Computed values

| Compound | Space group | Case | Theory | Average volume per atom [A^3/atom] | lab value |
|---|---|---|---|---|---|
| alpha-Si3N4 | P31c | +2% biaxial strain in the (0001) plane | SevenNet-l3i5 (machine-learned potential) | 11.0 | unstrained Si3N4 (P31c): volume 10.49 Å³/atom (diffraction) |